- Ba₅Ag₂Au₂ (#64): r2SCAN ΔHf -0.45 eV per atom
- monoclinic Mo₉O₂₆ (#13): r2SCAN+U, with faces that a learned potential relaxed and DFT didn't E_f (5 nm NP, from slabs relaxed by MLIP, not DFT) -1.839 eV per atom
- CdAu2SiO4 (I-4), (121) surface: r2SCAN (remark: perhaps lowered by a distortion) specific surface energy 0.18 J/m^2
- Y₅Ge₃ (#193), (101̄1) face: r2SCAN specific surface energy 1.35 J/m^2
- SrCu₂O₂ (#141), (100) face: r2SCAN+rVV10 depth of the conduction band minimum below the vacuum level in semilocal DFT 1.75 eV, semi-local DFT ionization potential (IP) 3.78 eV
- Magnéli phase trivanadium pentoxide (#13), double counting: following, kelvin: 600: r2SCAN+DMFT at 600 K minimum of the magnetic-ion character at the VBM and at the CBM (DMFT, 0 if gapless or if the gap is set by a wide band) 46 %
- Th₂HgPb₅ (#55), (201) face: r2SCAN r2SCAN E_ads(NH₃, molecular) -1.15 eV
- Y₂Ir₆B (#225): r2SCAN magnetic moment per atom 0.00 Bohr magnetons per atom
- bismuth oxysulfide (#58), Gaᵢ defect: a hydrogen-like model (on r2SCAN's band mass) (remark: a hydrogen-like estimate) donor level below the CBM 0.00 eV, depth ΔE of the deepest defect level from the closer of Ec and Ev 0.01 eV
- Ag2SiSe3 (Cmc21): HSE06 theoretical min. direct gap 1.80 eV, theoretical band gap with SOC 1.48 eV
- Ag₂AlBS₄ (#82): G0W0 with spin-orbit coupling theoretical E_gap 3.41 eV
- BiSc₆Se₄ (#63): r2SCAN formation energy of the most stable exchange antisite pair 3.27 eV
- Sr₂₄Ca₇MgO₃₂ (#160): PBE0 ΔHf -2.79 eV per atom
- Ti₄Zn₂O (#12): PBEsol ΔHf -0.93 eV per atom
- Pb15TiO17 (Pmm2): HSE06 theoretical E_gap 2.17 eV
- In₂SbS (#123): r2SCAN+rVV10 shear modulus 34 GPa, elastic modulus 88 GPa
- cubic barium zirconate (#221), without spin polarization: r2SCAN ΔHf -3.60 eV per atom; vs experiment: BaZrO3 (cubic, Pm-3m): formation enthalpy -1769 kJ/mol, or -3.6669 eV/atom (298 K)
- Ag8In3 (P21/m): r2SCAN ΔHf -0.05 eV per atom
- dithallium tritelluride (#9): HSE06 theoretical min. direct gap 1.17 eV, theoretical band gap with SOC 0.52 eV; vs experiment: Tl2Te3 (C2/c): band gap 0.7 eV, band gap 0.68 eV
- β-tungsten monoboride, dilute limit of Ge doping: r2SCAN dissolution energy of germanium 3.53 eV, enthalpy of solution of Ge at saturation 3.53 eV, misfit volume of Ge 10.4 Å³
- CoGaSn (#216), Fᵢ defect: r2SCAN change in cell volume induced by one extra fluorine atom 21.8 Å³, change in the cell's net magnetic moment due to a single fluorine interstitial 0.66 μB
- Cu₄HfTe₄ (#121): r2SCAN shear modulus 29 GPa, elastic modulus 74 GPa
- Al₁₁O₁₅N (#1), (11̄0) face: r2SCAN+rVV10 (remark: may be polar) specific surface energy 1.82 J/m^2
- Gd₃NSe₃ (#62): r2SCAN shear modulus 31 GPa, elastic modulus 81 GPa
- β-magnesium silicide: r2SCAN (remark: no self-trapped carrier was found) energy gain upon hole self-trapping 0.00 eV
- Fe₃Pt₇ (#12): r2SCAN ρ 17.46 g/cm^3, energy relative to competing phases 40 meV/atom, cohesion energy 5.64 eV per atom, DOS at the Fermi level 0.54 per eV per atom
- Ba₂SiSe₄ (#11): r2SCAN magnetic moment per atom 0.00 Bohr magnetons per atom
- Ge₂Te₃ (#15): HSE06 theoretical min. direct gap 1.44 eV, theoretical band gap with SOC 1.19 eV
- W₂Al₃Ge (#1), (1̄12) face: r2SCAN specific surface energy 1.87 J/m^2
- Fe₅Ge (#164), Oᵢ defect: r2SCAN (remark: with a doubt in its output) binding energy of a single interstitial O atom 0.77 eV
- MgMo₂O₄ (#227): r2SCAN+U free energy of adsorption ΔG_ads of OH -1.56 eV, η_OER 2.21 V, ΔG(OH* → O*) 0.05 eV
- Sc₁₆ZrGe₁₅O₅₆ (#166): r2SCAN ρ 5.17 g/cm^3, energy relative to competing phases 24 meV/atom, cohesion energy 6.08 eV per atom